Rb2GeB4O9 (P21): calculated and measured properties

Volume: calculated: r²SCAN 13.63 Å³/atom | lab: 13.58 Å³/atom (293 K, diffraction)